First-principles data

At the HSE06 level, CsPb2BrF4 (P-3m1) shows a formation energy of -2.2 eV/atom.

At the r2SCAN+rVV10 level, Si2ON2 (C2/c) shows a formation energy of -1.8 eV/atom. As measured, Si2ON2 (Cmc21) has a formation enthalpy of -888 kJ/mol (powder, 298.15 K, Knudsen-cell mass spectrometry).

According to r2SCAN+U, Fe3CrO6 (C2) has a formation energy of -1.8 eV/atom.

According to r2SCAN+U, CoZrBr6 (R3) has a formation energy of -1.3 eV/atom.

At the r²SCAN level, Ag3BO3 (R32) shows a formation energy of -1.0 eV/atom.

According to r2SCAN+rVV10, Ca3Y4Te9 (R-3m) has a formation energy of -1.7 eV/atom.

According to r²SCAN, α-BiB3O6 (C2) has a formation energy of -2.2 eV/atom.

According to r²SCAN, Ti5Nb (P-62m) has a formation energy of 0.1 eV/atom.